Hf7Sn2N6 (space group P-6m2) by r2SCAN → average volume per atom 13.9 Å3/atom
Fe6CuAlC (space group F-43m) by r2SCAN → average volume per atom 11.3 Å3/atom
Ru2Ir3B3 (space group P63/mmc) by r2SCAN → average volume per atom 11.3 Å3/atom
Zn3Ge5Re4O6N10 (space group R3m) by r2SCAN → average volume per atom 10.5 Å3/atom
Y5Al3C4 (space group P4/mbm) by r2SCAN → average volume per atom 17.4 Å3/atom
Gd3Bi3Cd2TeO13 (space group C2/m) by r2SCAN → average volume per atom 17.7 Å3/atom
Be4Sb2Te3 (space group I41/amd) by r²SCAN+rVV10 → average volume per atom 23.6 Å3/atom
Ba2Zr6BCl17 (space group I4/m) by r²SCAN+rVV10 → average volume per atom 24.8 Å3/atom [measured: volume 25.01 Å³/atom (diffraction)]
Co4Ni5Ge (space group Cmmm) by r2SCAN → average volume per atom 10.9 Å3/atom
dimanganese trioxide (space group C2/c) by HSE06 → average volume per atom 10.3 Å3/atom [measured: Mn2O3 (Ia-3): volume 10.48 Å³/atom (diffraction)]
Al8V7SiO28 (space group P1) by HSE06 → average volume per atom 11.8 Å3/atom
Ti2CBi2 (space group R-3m) by r2SCAN → average volume per atom 20.6 Å3/atom
LiMgAlO3 (space group P3112) by r2SCAN → average volume per atom 8.3 Å3/atom
Zr3In2N2 (space group P63/mmc) by r2SCAN → average volume per atom 16.9 Å3/atom
Sr3SiO (space group P63cm) by HSE06 → average volume per atom 26.0 Å3/atom [measured: Sr3SiO (Pnma): volume 25.54 Å³/atom (diffraction)]
Na8Al6HSi6O26F (space group P1) by r2SCAN → average volume per atom 13.8 Å3/atom
Pd3Pt2Be4 (space group I4/mmm) by r2SCAN → average volume per atom 11.7 Å3/atom
Sr2PtO3 (space group Pmm2) by r²SCAN+rVV10 → average volume per atom 15.2 Å3/atom
Fe8VO3(PO4)(P2O7)3 (space group P1) by r²SCAN+U → average volume per atom 11.4 Å3/atom
NiAs-type IrSn by r2SCAN → average volume per atom 19.4 Å3/atom [measured: volume 19.05 Å³/atom (diffraction)]
ZnSiP2 (space group Pna21) by HSE06 → average volume per atom 19.1 Å3/atom
BaIr2O6 (space group P-31m) by r2SCAN → average volume per atom 15.1 Å3/atom
Mg3Ru2 (space group P4/mbm) by r2SCAN → average volume per atom 17.2 Å3/atom [measured: Mg3Ru2 (P4132): volume 16.63 Å³/atom (diffraction)]
Be3Ga2Hf3O12 (space group Ia-3d) by r2SCAN → average volume per atom 9.3 Å3/atom
Na2Ba4O5 (space group P-1) by r²SCAN+rVV10 → average volume per atom 19.2 Å3/atom
La13Nd6O28 (space group P-3m1) by r2SCAN → average volume per atom 16.2 Å3/atom
Zr24N31 (space group Pm) by r2SCAN → average volume per atom 12.5 Å3/atom
PdPtBi2 (space group Cmcm) by r2SCAN → average volume per atom 22.0 Å3/atom
BaCu3 (space group R3m) by r2SCAN → average volume per atom 23.0 Å3/atom
Ba13Ta16O48 (space group Fm-3m) by r2SCAN → average volume per atom 13.9 Å3/atom
LiNi15Th16N32 (space group I4/m) by r2SCAN → average volume per atom 12.8 Å3/atom
SnGe7 (space group P-43m) by r2SCAN → average volume per atom 24.3 Å3/atom